* tetragonal BaNi2B2O6 (space group I4/mcm): r2SCAN calculated E_g sampled on the k-grid (possibly larger than the full-zone gap, set to 0 when less than 0.1 eV) 0.94 eV
* orthorhombic LiC (space group Immm), +3% uniaxial strain along [001]: PBE+D3(BJ) calculated E_gap 3.1 eV
* SrMgOsO4 (space group I4mm): r2SCAN DOS near E_F (about ±0.2 eV) 0.369 states/eV per atom
* orthorhombic Hf4Sn2SiGeO16 (space group Pmmm), +1% uniaxial strain along [010], other dimensions held: PET-OMat-S (machine-learned potential) strain-induced change in total energy 1.307 meV per atom, uniaxial stress (tension positive) 3.560 GPa
* rhombohedral SnSb2O6 (space group R3), +1.5% uniaxial strain along [11-20]: HSE06@PBE calculated E_gap 2.3 eV
* Ba4ScSbTa2O12 (space group P4/mmm), -2% uniaxial strain along [110]: PBEsol mean transverse strain ε_trans 0.467 %
* cubic Si5Ge3 (space group P-43m), -1% biaxial strain in the (110) plane: GFN1-xTB (tight binding) strain-induced change in total energy 2.235 meV per atom, mean in-plane stress σ_∥ (positive = tensile) -1.574 GPa
* Ba3ICl5, two-dimensional crystal: HSE06@PBE calculated minimum direct band gap 5.974 eV
* rhombohedral Sb (space group R-3m): PBEsol min. optical phonon freq. at Γ (imag. as negative) 92.49 1/cm
* rhombohedral Al4C3 (space group R-3m): PBEsol min. optical phonon freq. at Γ (imag. as negative) 167.8 1/cm
* CdZnF4, sheet: HSE06 calculated minimum direct band gap 6.204 eV
* triclinic Ag2Ga2SeS3 (space group P1), +2.4% biaxial strain in the (001) plane: PBEsol unit-cell parameter a 6.901 Å, lattice constant b 6.963 Å, c lattice constant 7.783 Å, theoretical density 4.924 g/cc, mean NN distance 2.352 Å, smallest first-neighbour distance of gallium 2.180 Å
* trigonal VPtSe4 (space group P-3m1): r2SCAN+rVV10 total magnetic moment per atom 0.2 μB/atom
* PdAu (space group Imm2): SCAN (remark: doubtful: it includes the strain energy of another functional's geometry) energy per atom referenced to the P4/nmm atomic arrangement -33.03 meV per atom
* rhombohedral CoNiSi4 (space group R-3m): PW91 mean atomic volume 13 A^3/atom
* orthorhombic FePtPdNi (space group Pmmm), -1% uniaxial strain along [001]: PBEsol total magnetic moment per atom 1.2 μB/atom
* trigonal Li2PtC2 (space group P-3m1), +0.5% uniaxial strain along [11-20]: SevenNet-0 (machine-learned potential) strain-induced change in total energy 0.023 meV per atom, uniaxial stress (tension positive) 0.098 GPa
* Fe13Mn3 (space group P4/mmm), -0.75% biaxial strain in the (001) plane: MACE-MPA-0 (machine-learned potential) strain-induced change in total energy 0.707 meV per atom, mean in-plane stress σ_∥ (positive = tensile) -1.300 GPa
* monoclinic TaSbO5 (space group Pm): PBE (remark: doubtful) calculated E_gap 1.0 eV
* BiSb5Se9, two-dimensional crystal, +1.6% uniaxial strain in its plane, at right angles to a shortest lattice vector: PBEsol effective mass of electrons 0.11 m₀
* Pb3S2Se (space group P-3m1): HSE06 calculated E_gap 0.9 eV
* cubic double perovskite Sr2MnWO6 (space group Fm-3m): LDA (remark: doubtful) mean atomic volume 11 A^3/atom; vs experiment: Sr2MnWO6 (P21/c): volume 12.92 Å³/atom (diffraction)
* monoclinic MgCd4ZnTe6 (space group Cm): r2SCAN direction-averaged hole mass m_h (harmonic mean) 0.256 m₀
* rhombohedral LaYAl2O6 (space group R32): HSE06@PBE calculated minimum direct band gap 6.739 eV